Calculated properties

| formula | symmetry | case | functional | mean atomic volume [Å³ per atom] | experimental value |
|---|---|---|---|---|---|
| CaTiB4 | P6/mmm | - | optB88-vdW | 10 | - |
| SnSi2Ge3 | Cm | -2% (001) biaxial strain | HSE | 23 | - |
| M'-LuTaO4 | P2/c | - | optB88-vdW | 12 | volume = 11.92 Å³/atom (diffraction) |
| YRuGa5 | P4/mmm | - | MACE-MPA-0 (machine-learned potential) | 19 | - |